Calculated properties

According to DFT-PBEsol, monoclinic Pt2Ni2Pd (space group Cm, no. 8) has a DOS within ~0.4 eV of EF of 1.491 states/eV per atom, a spin polarization around the Fermi energy of -36.31 %, a maximum local spin moment of 0.742 μB and a ΔH_mix relative to Pt2Ni3 (C2/m) and Pt2Pd3 (C2/m) of 21.70 meV/atom.

According to HSE06@PBE, monoclinic Ga6TeSe5 (space group Cm, no. 8) has a theoretical energy band gap of 1.52 eV.

According to rev-vdW-DF2, trigonal CoTe2 (cobalt ditelluride) (space group P-3m1, no. 164) has a V/N of 22.4 Å³ per atom. Experiment gives CoTe2 (Pnnm) a volume of 21.60 Å³/atom (diffraction).

According to DFT-PBEsol, orthorhombic WMo (space group Cmmm, no. 65) (remark: doubtful: it includes the strain energy of another functional's geometry) has a formation energy per atom of 0.01 eV per atom.

At the DFT-PBEsol level, a sheet of AlN shows a theoretical energy band gap of 3.22 eV.

At the DFT-PBEsol level, the (010) surface of In2BrI (space group Amm2) (7.0 Å film) shows a theoretical energy band gap of 1.36 eV.

At the MACE-MPA-0 (machine-learned potential) level, Pb5SSe2Te2 (space group R3m) shows a V/N of 31.6 Å³ per atom.

At the HSE06@PBE level, the (100) surface of HfO2 (space group P42/nmc) (9.0 Å film) shows an ionisation energy of 6.25 eV.

At the DFT-PBE level, Ge-site As (site 2 of 3) in trigonal SiGe (space group P-3m1, no. 164) (substituted fraction x = 1/24) shows a length of lattice vector a of 3.963 angstrom, a lattice parameter c of 19.51 angstrom, an avg. dopant–NN distance (4 neighbors) of 2.471 angstrom and a relative change in volume per atom of 0.217 %.

According to HSE06@PBE, triclinic K2H4O2BrCl5 (space group P1, no. 1) has a theoretical energy band gap of 3.77 eV.

At the MACE-MPA-0 (machine-learned potential) level, trigonal Al3InN4 (space group P3m1, no. 156) (remark: doubtful: the cell and its end members may not have kept one structure) shows a ΔH_mix relative to AlN (P63mc) and InN (P63mc) of 73.80 meV/atom.

According to DFT-PBE, a neutral interstitial N atom in fluorite-type Al2Cu (space group Fm-3m, no. 225) (Al-rich limit, 24-atom supercell) (remark: doubtful: it includes the strain energy of another functional's geometry) has a formation enthalpy of 1.03 eV.

According to DFT (r2SCAN), a (110)-oriented tetragonal Ru2PtCoAl2 surface (space group P4mm, no. 99) (film thickness 4.1 Å) has a theoretical energy band gap of 0.00 eV.

At the DFT-PBE level, a (0001)-oriented trigonal FeCo2 surface (space group P-3m1, no. 164) (film thickness 18.5 Å) shows a theoretical energy band gap of 0.00 eV.

According to rev-vdW-DF2, a sheet of CuFeCl4 (space group C2/m) (2 layers) has a vacuum work function of 6.39 eV.

At the DFT (r2SCAN) level, a neutral Be vacancy (10-fold site) in Be12Ti (space group C2/m) (26-atom cell) shows a DOS within ~0.4 eV of EF of 0.208 states/eV per atom.

According to HSE06@PBE, a (100)-oriented orthorhombic InGaAlAs3 surface (space group Imm2, no. 44) (film thickness 10.3 Å) has an ionisation energy of 5.31 eV.

At the DFT-PBEsol level, a (100)-oriented tetragonal Ni2TlS2 surface (space group I4/mmm, no. 139) (film thickness 7.4 Å) shows a nearest-neighbor distance averaged over all atoms of 2.359 angstrom, a z_max − z_min of the slab's atomic positions of 5.982 angstrom and a minimum distance between any two atoms of 2.084 angstrom.

At the LAK level, Ti2WSi2Ge4 (space group C2) (remark: doubtful: it includes the strain energy of another functional's geometry) shows a ΔH_mix relative to Ti2WGe6 (C222) and Ti2WSi6 (C222) of 26.61 meV/atom.

At the DFT-PBE level, trigonal TiMoN2 (space group P-3m1, no. 164) shows a DOS within ~0.4 eV of EF of 0.343 states/eV per atom.

According to DFT-PBEsol, a neutral P vacancy (site 7 of 8) in In2GaAlP4 (space group Cm) (32-atom cell) has a mean radial displacement of the defect's first coordination shell (positive outward) of -0.219 angstrom and a maximum host-atom displacement of 0.577 angstrom.

At the PBE+D3(BJ) level, a 2D form of hexagonal TiSSe (space group P63mc, no. 186) (4L) shows an energy of cleavage of 0.52 J m-2.

According to DFT (r2SCAN), a (100)-oriented orthorhombic CsCNS surface (space group Pnma, no. 62) (film thickness 11.9 Å) has an electron affinity (EA) of 0.90 eV.

At the DFT-PBE level, a (11-20)-oriented wurtzite indium nitride surface (space group P63mc, no. 186) (film thickness 3.5 Å) shows a theoretical Eg^dir of 1.314 eV. Experiment gives bulk InN (P63mc) a band gap of 0.67 eV.